DFT results

With BLYP, we obtain for LuNiSi3 [Cmmm] a heat of formation of -0.46 eV/atom.

In experiments on BaSi2O5 (Pnma), the volume is 15.05 Å³/atom (diffraction). With DFT-PBEsol, we obtain for BaSi2O5 [Pnma] a V/N of 14.9 A^3/atom.

When CdS (P63mc) is measured, the electronic permittivity is 5.32. With DFT-PBEsol, we obtain for wurtzite cadmium(II) sulfide (on the r2SCAN+rVV10 structure) (remark: on the structure from r²SCAN+rVV10) an ion-clamped dielectric constant of 6.29.

Calculations on Na2CdGe2Se6 [Cc, No. 9] (on the r2SCAN+rVV10 structure) with DD-r2SCANH with spin-orbit coupling yield a theoretical min. direct gap of 2.92 eV.